DFT results

formula & space group & system & method & remark & result & measured \\
\hline
Cd2Hg2MgS5 & R3m & at 4 GPa & PET-OMat-S (machine-learned potential) & - & average volume per atom 24.2 Å³/atom & - \\
C2Ge3PbSi14 & Pm & -2% biaxial strain parallel to (100) & DFT-r2SCAN & - & cell parameter a 6.672 Å; cell length b 3.720 Å; lattice parameter c 15.40 Å; ρ_calc 3.695 g cm⁻³; average nearest-neighbor distance ⟨d_NN⟩ 2.221 Å; d_min(Ge–first shell) 2.218 Å & - \\
Cd2SSe3Te2Zn4 & Cm & ε_biax = -3% in the (001) plane, all other strains zero & DFT-HSE06 & - & theoretical bandgap energy 1.93 eV & - \\
FeLa2O4 & Fmmm & - & SOGGA & - & theoretical bandgap energy 0.00 eV & - \\
Al2LaO6Y & Imm2 & at 6 GPa & HSE06@PBE & - & theoretical bandgap energy 5.99 eV & - \\
F6MoTl & Fm-3m & - & DFT-r2SCAN & - & average volume per atom 25.5 Å³/atom & - \\
BGeLiO4 & I-4 & ε_biax = +1% in the (110) plane, all other strains zero & HSE06@PBE & - & theoretical bandgap energy 6.58 eV & - \\
ZrPt3 & I4/mmm & - & MS2 & - & N(E) within ~0.2 eV of E_F 0.435 states/eV per atom; average Fermi velocity 4.289 10⁵ m/s & - \\
Au2Co7Y3 & R-3m & - & MACE-MPA-0 (machine-learned potential) & without LO-TO splitting & ω_max(Γ) 201 1/cm & - \\
tetragonal O3SrTi & - & -0.75% biaxial strain parallel to (110) & DFT-HSE06 & - & theoretical direct gap E_g,dir 3.354 eV; energy relative to the unstrained structure 1.993 meV/atom; direction-averaged in-plane stress σ_ip (positive for tension) -3.108 GPa & unstrained O3SrTi (I4/mcm): band gap = 3.2 eV (single crystal, 4.2 K, spectroscopic ellipsometry) \\
Ag2CoS4Sn & I-4 & -0.5% biaxial strain parallel to (001) & DFT-PBEsol & - & largest local spin magnetic moment μ_spin 1.898 μ_B; energy relative to the unstrained structure 0.190 meV/atom; direction-averaged in-plane stress σ_ip (positive for tension) -0.286 GPa & - \\
Li4S6SiSn & Cm & - & DFT-r2SCAN & - & ⟨d_NN⟩ (Li site, 4-fold coordination) 2.432 Å & - \\
SSe3Sn2 & C2/m & C2/m-ordered, unlike-pair fraction 39% & rVV10 & - & theoretical bandgap energy 0.92 eV & - \\
Cu2CdHfSe4 & I-42m & +1% uniaxial strain along [001] & DFT-HSE06 & - & theoretical direct gap E_g,dir 2.125 eV; energy relative to the unstrained structure 0.212 meV/atom; stress along the uniaxial loading direction (positive for tension) 0.325 GPa & - \\
C5RuSe5 & C2/c & at 8 GPa & r2SCAN+rVV10 & - & distance from Se to its farthest first-shell neighbor 1.692 Å; (V − V_0)/V_0 -28.43 % & - \\
Ag2GeHgS2Te2 & Aem2 & - & PET-OMat-S (machine-learned potential) & - & average volume per atom 28.4 Å³/atom & - \\
As3CsMg2Sn2 & Pmmm & - & TASK & - & N(E) within ~0.2 eV of E_F 0.138 states/eV per atom & - \\
HfO4Si & Cmmm & +1.2% biaxial strain parallel to (010) & DFT-HSE06 & - & cell parameter a 6.371 Å; cell length b 6.480 Å; lattice parameter c 2.981 Å; ρ_calc 7.302 g cm⁻³; average nearest-neighbor distance ⟨d_NN⟩ 1.860 Å; d_min(Hf–first shell) 2.048 Å & unstrained HfO4Si (zircon type (hafnon), I41/amd): density = 6.97 g/cm³ (synthetic) \\
AgClRb2 & Cmcm & - & SevenNet-0 (machine-learned potential) & without LO-TO splitting & ω_max(Γ) 153 1/cm & - \\
Cl4In2RbTl & P2/m & - & PET-OMat-S (machine-learned potential) & - & average volume per atom 35.0 Å³/atom & - \\
MgS3TeZn3 & P3m1 & - & DFT (LDA) & - & theoretical direct gap E_g,dir 0.389 eV & - \\
Mo6NbTa2 & C2/m & - & HSE12s & - & theoretical bandgap energy 0.00 eV & - \\
Pb3S4Sn & Cmmm & at 6 GPa & DFT (LDA) & - & average volume per atom 22.3 Å³/atom & - \\
InPd3Sn2 & P6/mmm & - & MACE-MPA-0 (machine-learned potential) & - & average volume per atom 21.2 Å³/atom & - \\
MnCN2 & P63/mmc & - & DFT-PBEsol & not the ground state & average volume per atom 11.1 Å³/atom & - \\
Cl3CoIMg & P1 & - & PET-OMat-S (machine-learned potential) & - & VRH shear modulus G 3.53 GPa; E_Hill 8.58 GPa; Hill-averaged Poisson ratio 0.214; longitudinal wave speed c_L in a polycrystal 1.949 km s⁻¹; shear sound speed (polycrystalline) 1.176 km s⁻¹; θ_D from the mean sound velocity 119.2 K & - \\
GeS4Sc6Sn & C2/m & +2% [010] uniaxial strain, lateral dimensions fixed & DFT-HSE06 & - & N(E) within ~0.4 eV of E_F 0.408 states/eV per atom & - \\
HfCo2Ni2Al3 & P-4m2 & - & MACE-MPA-0 (machine-learned potential) & - & lowest zone-center optical phonon frequency (negative if imaginary) 121.7 1/cm & - \\
Ge2O8SiSn & Cmmm & - & HSE06@PBE & - & theoretical bandgap energy 3.77 eV & - \\
Cu7V & Fm-3m & - & DFT-r2SCAN & - & N(E) within ~0.2 eV of E_F 0.435 states/eV per atom; spin polarisation of the electronic states near the Fermi level -2.93 %; largest local spin magnetic moment μ_spin 2.289 μ_B & - \\
Hf3ZrO8 & R-3m & at 5 GPa & DFT-r2SCAN & - & cell parameter a 3.549 Å; lattice parameter c 34.77 Å; ρ_calc 9.915 g cm⁻³; average nearest-neighbor distance ⟨d_NN⟩ 2.165 Å; d_min(Hf–first shell) 2.161 Å; distance from Hf to its farthest first-shell neighbor 2.171 Å & - \\
InPd3 & Pm-3m & - & WC & - & theoretical bandgap energy 0.00 eV & - \\